First-principles data

According to r2SCAN+rVV10, Ta$_{3}$W$_{5}$ [Im$\bar{3}$m, #229] has a V/N of 16.4 A^3/atom. At the DFT (r2SCAN) level, ordered InP$_{0.5}$Sb$_{0.5}$ [Pmn2$_{1}$, #31] shows a V/N of 30.2 A^3/atom. According to MACE-MPA-0 (machine-learned potential), Ga$_{3}$PSb$_{2}$ [I$\bar{4}$m2, #119] has a V/N of 26.5 A^3/atom. At the SevenNet-l3i5 (machine-learned potential) level, AuF$_{4}$K [I4/mcm, #140] shows a V/N of 18.4 A^3/atom. As measured, it has a volume of 17.01 Å³/atom (diffraction).